Computed values

Q: What does GGA-PBEsol give for Ti7VC4 in R3m, #160?
A: The density of states within about 0.4 eV of the Fermi level is 0.626 states/eV per atom, the shear modulus (Hill average) is 71.25 GPa, the Young's modulus (Hill average) is 184.0 GPa, the elastic constant C11 is 284.5 GPa, the elastic constant C12 is 98.34 GPa and the elastic constant C13 is 66.17 GPa.

Experimentally, LiO (P63/mmc) has an optical gap of 3.0 eV (powder, 295 K, UV/Vis diffuse reflectance).
Q: What does HSE give for LiO in P42/mnm?
A: The calculated widest gap near the Fermi level is 5.404 eV and the calculated gap between filled and empty levels is 5.404 eV.

Q: What does HSE give for the (10-10) surface of NaICl2 in P63/mmc (7.6 Å film)?
A: The calculated smallest direct gap is 2.731 eV.

Q: What does r2SCAN+D3(BJ) give for Sb substituting for Se (next to 2 Ti and 1 Zr) in ZrTiSe4 in P2/m (1 in 16)?
A: The lattice constant a is 6.022 Å, the lattice constant b is 3.681 Å, the lattice constant c is 6.377 Å, the mean distance from the doped site to its 3 nearest neighbours is 2.832 Å and the change in volume per atom is -0.516 %.

Experiment gives CaO (Fm-3m) a bulk modulus of 114.7 GPa (lime, 298 K, adiabatic, from single-crystal constants).
Q: What does SevenNet-0 (machine-learned potential) give for B1 CaO?
A: The bulk modulus is 104 GPa.

Q: What does r²SCAN give for the (001) surface of Pt2Cu in Cmcm (5.8 Å film)?
A: The mean distance to the nearest neighbour is 2.648 Å, the distance between the film's outermost nuclei is 3.767 Å and the shortest distance between two atoms is 2.635 Å.

Task: estimate the r2SCAN+D3(BJ) result for Po2As2Se in C2/m (remark: doubtful: the gap is so narrow that the bands may be crossed or inverted).
Answer: calculated band gap 0.14 eV

Q: What does LDA give for neutral antisite selenium on the tin sublattice in a sheet of Sn2TeSe6 (27 atoms per supercell)?
A: The ionization potential is 5.73 eV.

Q: What does HISS give for a (010)-oriented beta-B2O3 surface in Cmc2_1, #36 (d_slab = 4.6 Å)?
A: The ionization potential is 9.83 eV.

Task: estimate the GGA-PBEsol result for a neutral scandium vacancy (site 2 of 3) in ordered Sc0.5Al0.5N in P2/m, #10 (32-atom simulation cell, with respect to the elemental phases) (remark: doubtful).
Answer: formation energy 9.29 eV

Task: estimate the PET-MAD-S 1.6 (machine-learned potential) result for Nb2PtAl3 in P6_3/mmc, #194.
Answer: volume 15.5 Å³ per atom

Q: What does GGA-PBEsol give for Ti8AgPdZn2 in I4/mmm, #139?
A: The formation energy is -0.22 eV per atom.